DFT results

| Formula | Symmetry | Case | Theory | Result | experimental value |
|---|---|---|---|---|---|
| tetragonal CsTlO$_{2}$ | P4$_{1}$2$_{1}$2, No. 92 | - | r²SCAN+rVV10 | volume 21.0 Å^3/atom | - |
| tetragonal KBC$_{2}$N$_{4}$ | I$\bar{4}$2d, No. 122 | - | hybrid DFT (HSE06) | calculated bandgap 5.72 eV | - |
| CsCrCl3 | P21/c | - | r²SCAN+rVV10 | volume 28.1 Å^3/atom | CsCrCl3 (P63mc): volume 28.38 Å³/atom (diffraction) |
| PbF2 | I4/mmm | - | DFT-PBE | ΔH$_{f}$ -2.12 eV per atom | PbF2 (PbCl2 type, Pnma): formation enthalpy -666 kJ/mol |
| tetragonal Cr$_{4}$MnGaSi$_{2}$ | I4/mcm, No. 140 | - | DFT (r2SCAN) | magnetic moment per atom 0.34 μB per atom | - |
| rhombohedral GaAsO$_{3}$ | R$\bar{3}$, No. 148 | - | hybrid DFT (HSE06) | calculated bandgap 4.94 eV | - |
| tetragonal BaMn$_{2}$Bi$_{2}$ | I4/mmm, No. 139 | transition: Néel | r²SCAN+rVV10 fit to orders, Monte Carlo | Néel temperature from energy mapping 462 K | Néel temperature 387.2 K (by neutron diffraction, on a single crystal) |
| monoclinic Te$_{2}$O$_{2}$F$_{4}$ | P2$_{1}$/c, No. 14 | - | hybrid DFT (HSE06) | calculated minimum vertical gap between the valence and conduction bands 5.25 eV | - |
| orthorhombic CsFeO$_{2}$ | Ima2, No. 46 | - | r²SCANh | calculated bandgap 4.32 eV | - |
| tetragonal LaCuO | I4/mmm, No. 139 | - | DFT-PBE | ΔH$_{f}$ -1.35 eV per atom | - |
| SrCaSeS | P4mm | - | vdW-DF-cx | ΔH$_{f}$ -2.17 eV per atom | - |
| orthorhombic Ho$_{3}$NiGe$_{2}$ | Pnma, No. 62 | - | DFT (r2SCAN) | calculated density 8.92 g cm⁻³; decomposition energy ΔE$_{d}$ (compound minus competing phases) -15 meV per atom; density of states at the Fermi level 0.44 per eV per atom | - |
| RbKTe3 | Pmmn | - | DFT (r2SCAN) | magnetic moment per atom 0.00 μB per atom | - |
| monoclinic NaAg(NO$_{2}$)$_{2}$ (silver sodium nitrite) | Cm, No. 8 | - | hybrid DFT (HSE06) | calculated minimum vertical gap between the valence and conduction bands 3.72 eV | - |
| LiBaYSe3 | P21/m | - | G₀W₀@r²SCAN (with r²SCAN's spin-orbit coupling added) | calculated G0W0+SOC direct band gap 2.84 eV; calculated energy difference between the lowest direct and fundamental quasiparticle gaps (G₀W₀ including spin–orbit coupling) 0.00 eV | - |
| monoclinic NiPtAl | C2/m, No. 12 | - | DFT-PBE | volume 13.4 Å^3/atom | - |
| V3CAs | Pnma | - | DFT (LDA) | magnetic moment per atom 0.00 μB per atom | - |
| cubic Y$_{7}$Ni$_{8}$Zn$_{14}$ | Fm$\bar{3}$m, No. 225 | - | DFT (r2SCAN) | calculated density 6.92 g cm⁻³; cohesive energy of the solid 3.36 eV per atom; density of states at the Fermi level 0.424 per eV per atom | - |
| CaLu2HfO6 | Pc | - | r²SCANh | ΔH$_{f}$ -3.73 eV per atom | - |
| rhombohedral Ba$_{2}$PtI$_{2}$ | R$\bar{3}$m, No. 166 | - | r²SCAN+rVV10 | ΔH$_{f}$ -1.42 eV per atom | - |
| monoclinic Fe$_{6}$O$_{5}$Cl$_{8}$ | C2/m, No. 12 | - | r²SCAN+U | ΔH$_{f}$ -1.31 eV per atom | - |
| trigonal NaCuFe$_{2}$O$_{4}$ | P$\bar{3}$m1, No. 164 | - | r²SCAN+U | ΔH$_{f}$ -1.53 eV per atom | - |
| rhombohedral Sr$_{2}$EuSbO$_{6}$ | R$\bar{3}$, No. 148 | - | DFT (r2SCAN) | volume 14.5 Å^3/atom | - |
| rhombohedral NaCuCl$_{2}$ | R$\bar{3}$m, No. 166 | - | DFT-PBE | bulk modulus 14 GPa | - |
| Ni4DyP2 | P42/mnm | - | DFT-PBE | ΔH$_{f}$ -0.84 eV per atom | - |
| VMn2Co3As3 | C2221 | - | DFT (r2SCAN) | ΔH$_{f}$ -0.35 eV per atom | - |
| Co3O4 | Pmma | - | DFT (r2SCAN) | calculated density 6.14 g cm⁻³; decomposition energy ΔE$_{d}$ (compound minus competing phases) 85 meV per atom; cohesive energy of the solid 4.93 eV per atom | Co3O4 (Fd-3m): cohesive energy 3162 kJ/mol (298.15 K, atomisation enthalpy at 298 K); Co3O4 (spinel, Fd-3m): density 6.07 g/cm³ |
| tetragonal EuSeO$_{4}$ | I4$_{1}$/a, No. 88 | - | DFT (r2SCAN) | volume 13.6 Å^3/atom | - |
| monoclinic CeHfF$_{7}$ | P2$_{1}$, No. 4 | - | DFT (r2SCAN) | calculated density 4.91 g cm⁻³; decomposition energy ΔE$_{d}$ (compound minus competing phases) 23 meV per atom; cohesive energy of the solid 6.04 eV per atom | - |
| rhombohedral UTc$_{2}$B$_{6}$ | R$\bar{3}$m, No. 166 | - | DFT (r2SCAN) | ΔH$_{f}$ -0.43 eV per atom | - |
| tetragonal ZrVSi | I4/mmm, No. 139 | - | DFT-PBE | magnetic moment per atom 0.00 μB per atom | - |
| cubic perovskite cesium calcium fluoride | Pm$\bar{3}$m, No. 221 | - | r²SCAN0 | ΔH$_{f}$ -3.80 eV per atom | - |